Simulation summary

Hg$_2$SbI$_2$ [P-1] / DD-PBE0 / calculated E$_{gap}$: 1.84 eV
Cd$_4$SnTe$_5$ [I4/mmm] / PET-OMat-S (machine-learned potential) / elastic stiffness c44: 16.99 GPa / Poisson's ratio (Voigt–Reuss–Hill average): 0.298 / aggregate compressional wave velocity V$_P$: 3.234 km/s / aggregate shear-wave velocity V$_S$: 1.735 km/s / Debye temperature from elastic constants: 186.5 K
SrMgNH [R3m] / DSH / calculated E$_{gap}$: 3.17 eV
MnHgCl$_2$ [C2/m] / HISS / calculated E$_{gap}$: 2.55 eV
Ta$_2$Si [P4/nmm] / WC / density of states within about 0.2 eV of the Fermi energy: 0.495 states/eV per atom
W4MoC5 [Amm2] / PET-OMAD-S (machine-learned potential) / formation energy from the elements: -0.23 eV atom⁻¹
AgCuF$_6$ [P312] / LDA / net magnetization: 0.00 μ_B/atom
Ba$_2$AuO$_2$Cl [R-3m], under biaxial strain of +2% in the (11-20) plane / DSH+SOC / calculated minimum vertical band gap: 5.046 eV
Ba$_3$InO$_4$F [I4/mcm] / optB88-vdW / calculated E$_{gap}$: 3.26 eV
ScGaN$_2$ [Pmmn] / r²SCAN / lowest optical-branch frequency at the BZ center (negative for an imaginary mode): -69.98 1/cm
InGaTe$_2$ [P3m1] / HISS / calculated E$_{gap}$: 1.17 eV
fcc Ir, -2.25% uniaxial deformation along [111], cell otherwise fixed / LDA / density of states within about 0.2 eV of the Fermi energy: 0.877 states/eV per atom / mean carrier speed at the Fermi energy: 8.161 10⁵ m/s / direction-averaged Drude plasma frequency: 11.01 eV / ab-plane unscreened plasma frequency: 11.03 eV / Drude plasma frequency for light polarized along c: 10.96 eV / (ρλ)_avg over directions: 3.629 10⁻¹⁶ Ω m²; vs measured: Ir (Fm-3m): product of resistivity and mean free path = 3.8 10⁻¹⁶ Ω m² (film, 295 K, by Fuchs' model, Fuchs-Sondheimer fit of resistivity against thickness)
Na$_2$CaSiSe$_4$ [I-42m] / r²SCAN / hole effective mass (harmonic mean over directions): 0.742 m₀
La$_3$Y$_3$Zn$_3$Al$_2$Ga [Imm2] / r²SCAN / ρ: 5.522 g/cm^3 / mean NN distance: 3.165 Å / unit cell dimension a: 5.216 Å / b-axis lattice constant: 15.67 Å / cell parameter along the c axis: 7.381 Å / avg. distance from Al to its 8 NNs: 3.206 Å
Cu$_2$MgSiSeSTe$_2$ [Cm] / HSE12+SOC / aggregate compressional wave velocity V$_P$: 4.334 km/s / aggregate shear-wave velocity V$_S$: 2.283 km/s / Debye temperature from elastic constants: 263.6 K
CuTaO3 [R-3] / MACE-MPA-0 (machine-learned potential) (remark: doubtful: the cell is unstable against strain in DFT) / elastic stiffness c44: 2.11 GPa / Poisson's ratio (Voigt–Reuss–Hill average): 0.420
Hf2ZrTi3N6 [C2/m], at 12 GPa / r²SCAN (remark: without LO-TO splitting) / highest phonon wavenumber at q = 0 (without LO–TO splitting): 585 1/cm
Mn$_2$CrSn [F-43m] / HSE06 / formation energy from the elements: 0.18 eV atom⁻¹
IrIn$_2$ [C2/m], under biaxial strain of +3% in the (001) plane / r2SCAN+SOC / density of states within about 0.2 eV of the Fermi energy: 0.473 states/eV per atom
K$_2$S [P4$_2$/mnm] / r2SCAN+rVV10 (remark: doubtful: it includes the strain energy of another functional's geometry) / formation energy from the elements: -1.17 eV atom⁻¹; vs measured: K2S (Fm-3m): formation enthalpy = -380.6 kJ/mol (powder, 298.15 K, National Bureau of Standards selected value from evaluated thermochemical measurements)
CaRhCl$_6$ [R-3m] / SevenNet-l3i5 (machine-learned potential) (remark: doubtful: it relaxed to a cell whose proportions differ from the given one's by over 8%) / elastic stiffness c11: 6.58 GPa / elastic stiffness c12: 2.53 GPa / elastic stiffness c13: 3.13 GPa / elastic stiffness c33: 41.05 GPa / elastic stiffness c44: 1.68 GPa
Cs$_2$NbF$_4$ [I4/mmm] / HSE06 / calculated E$_{gap}$: 0.00 eV
Ca2Cu2In [Immm], on the lattice of Ba2Cu2In / HSE12s / calculated E$_{gap}$: 0.00 eV
Mg3GeSe4 [I-42m] / r²SCAN / calculated minimum vertical band gap: 2.174 eV
NbBSe [R-3m], -0.75% uniaxial strain along [1-100] / r2SCAN+D3(BJ) / V/N: 14.9 Å³/atom
ZrAg$_2$In [P2/m] / r²SCAN (remark: doubtful; without LO-TO splitting) / highest phonon wavenumber at q = 0 (without LO–TO splitting): 173 1/cm
Ti2Hg [I4/mmm] / HSE06 / lowest optical-branch frequency at the BZ center (negative for an imaginary mode): 90.16 1/cm
A15 V$_3$Ge, under uniaxial strain of -1% in the [001] direction / PET-OMAD-S (machine-learned potential) (remark: without LO-TO splitting) / highest phonon wavenumber at q = 0 (without LO–TO splitting): 275 1/cm
InAl$_4$N$_3$As$_2$ [R3m] / r²SCAN / formation energy from the elements: -0.59 eV atom⁻¹
Ga2Al3PBi4 [R3m], on the lattice of Ga2Al3PSb4 / optB88-vdW / density of states within about 0.2 eV of the Fermi energy: 0.052 states/eV per atom
SrMgZn$_2$Ge$_2$ [P-3m1] / PET-OMAD-S (machine-learned potential) / elastic stiffness c44: 21.34 GPa / Poisson's ratio (Voigt–Reuss–Hill average): 0.307 / aggregate compressional wave velocity V$_P$: 4.056 km/s / aggregate shear-wave velocity V$_S$: 2.141 km/s / Debye temperature from elastic constants: 262.1 K
NbCoSi [F-43m], +3% uniaxial strain along [111] / BEEF-vdW / strain-induced change in total energy: 10.26 meV atom⁻¹ / stress along the uniaxial loading direction (positive for tension): 7.512 GPa